Calculated properties

Within DFT-HSE06, Li5Ni (space group P-62m) (on the lattice of Li5Pd) (remark: without LO-TO splitting) is found to have a maximum zone-center phonon frequency (no LO-TO splitting) of 415 1/cm.
Within DFT-r2SCAN, BAl2N3 (space group Cmc21) is found to have an average volume per atom of 9 Å3/atom.
Within DFT-PBEsol, V2MnRu2Ir (space group I4/mmm) (remark: not the ground state) is found to have a ΔE<sub>f</sub> of -0.2 eV/atom.
tetragonal NiRhCaGe<sub>2</sub> (space group I-4m2) (on the lattice of CaRhNiSi2) was studied in DFT-r2SCAN, where its lowest zone-centre optic mode frequency (negative when imaginary) equals 131.9 1/cm.
Within DFT-PBEsol, trigonal VPbAsO<sub>6</sub> (space group P312) is found to have a calculated bandgap of 0.3 eV.
cubic H (space group Pa-3) was studied in r²SCAN+D3(BJ) (remark: without LO-TO splitting), where its maximum zone-center phonon frequency (no LO-TO splitting) equals 4404 1/cm. Experimentally, H2 (P63/mmc) has a highest zone-centre phonon of 4150 cm⁻¹ (coherent Raman spectroscopy of the Q1(0) vibron).
orthorhombic ordered Sn<sub>0.25</sub>Ge<sub>0.125</sub>Si<sub>0.625</sub> (space group Cmm2) was studied in SCAN+rVV10, where its orientationally averaged effective hole mass (harmonic average) equals 0.169 m0.
Within SevenNet-l3i5 (machine-learned potential), tetragonal Al<sub>2</sub>Rh<sub>3</sub>Fe (space group P4/mmm) (-3% uniaxial strain along [100]) (remark: without LO-TO splitting) is found to have a maximum zone-center phonon frequency (no LO-TO splitting) of 376 1/cm.
Within DFT-PBEsol, wurtzite ZnTe (space group P6<sub>3</sub>mc) (+3% biaxial strain in the (11-20) plane) is found to have an E(ε) − E(0) of 14.57 meV/atom and a direction-averaged in-plane stress σ<sub>ip</sub> (positive for tension) of 2.724 GPa.
tetragonal Al<sub>3</sub>AgNi<sub>2</sub> (space group P4/mmm) was studied in DFT-HSE06, where its near-Fermi-level density of states (DOS, window half-width ≈ 0.2 eV) equals 0.235 states/eV per atom.
Within DFT-PBEsol, hexagonal KIF<sub>2</sub> (space group P6<sub>3</sub>/mmc) is found to have an orientationally averaged effective hole mass (harmonic average) of 1.169 m0, a second-order elastic constant C<sub>11</sub> of 24.93 GPa, a second-order elastic constant C<sub>12</sub> of 10.58 GPa, a second-order elastic constant C<sub>13</sub> of 13.72 GPa and a second-order elastic constant C<sub>33</sub> of 29.94 GPa.
Within EAM (force field), Ti3Pb (space group Cmcm) is found to have a lowest zone-centre optic mode frequency (negative when imaginary) of 49.35 1/cm.
orthorhombic Pd<sub>3</sub>Ba<sub>2</sub>P (space group Pmm2) was studied in DFT-r2SCAN, where its electron-phonon resistivity at 300 K equals 80 micro-ohm cm.
Ca6SeSTe4 (space group C2/m) (in the unit cell of Sr6SeSTe4) was studied in DFT-PBEsol (remark: without LO-TO splitting), where its maximum zone-center phonon frequency (no LO-TO splitting) equals 206 1/cm.
Within AM05, InAl4Sb5 (space group Imm2) (remark: doubtful: it includes the strain energy of another functional's geometry) is found to have a ΔE<sub>f</sub> of -0.1 eV/atom.
gamma-Sr<sub>2</sub>GeSe<sub>4</sub> (-2.25% biaxial strain in the (001) plane) was studied in DFT-HSE06, where its calculated bandgap equals 2.6 eV. Experiment gives unstrained Sr2GeSe4 (Ama2) a band gap of 2.0 eV (optical).